ErPt2Sn (P63/mmc): theory against experiment

Volume. In the lab it is 19.58 Å³/atom (diffraction). Calculations give 19.79 Å³/atom with DFT-r2SCAN.